First-principles data

Crystal	Space group	System	observed	Method	Remark	Result
MgZn2Ga2O6	R3m, rhombohedral	-	-	SevenNet-l3i5 (machine-learned potential)	-	compression modulus 149 GPa
Al2Ga2PAsSb2	Amm2, orthorhombic	-	-	HSE	-	E_form -0.37 eV per atom
Y6WO12	R-3, rhombohedral	-	volume = 13.48 Å³/atom (diffraction)	r²SCAN+D3(BJ)	-	V/N 13.4 Å3/atom
full-Heusler TiFe2Si	-	-	TiFe2Si (full Heusler L2_1, Fm-3m): band gap = 0.4 eV (film, 300 K, optical absorption)	SCAN	-	calculated band-gap energy 0.92 eV
In4NAs2P	P3m1	-	-	GGA-PBEsol	-	E_form 0.01 eV per atom
Li2Ag2SeTe	P-6m2, hexagonal	-	-	HSE	-	conduction-band effective mass 0.11 m₀
Mg2BeHgZn2Te6	C2, monoclinic	+6.75% shear deformation between [100] and [010]	-	HSE	-	calculated band-gap energy 1.84 eV
Y2InP	R-3m	-	-	GGA-PBEsol	without LO-TO splitting	highest Γ-point phonon frequency 294 1/cm